Simulation summary

crystal & space group & case & functional & result & experiment \\
\hline
GaS & - & isolated sheet & DFT-PBE & E_vac − E_VBM 6.2 eV & - \\
O3-type NaCrS2 & - & biaxial ε∥ = -2%, (0001) plane & MACE-MPA-0 (machine-learned potential) & lowest optical phonon frequency at Γ (imaginary shown as negative) 140.4 1/cm & - \\
Sr2InTaO6 & I4/m & - & DFT-PBEsol & ρ 7.047 g cm⁻³; average distance from each atom to its closest neighbor 2.119 angstrom; a 5.693 angstrom; lattice parameter c 8.245 angstrom; mean bond length between the In site and its 6 nearest neighbours 2.144 angstrom & a = 5.778, c = 8.193 Å (diffraction) \\
HfTi2Mo3N6 & P3m1 & -0.8% biaxial strain in the (0001) plane & DFT-r2SCAN & volume 10 A^3/atom & - \\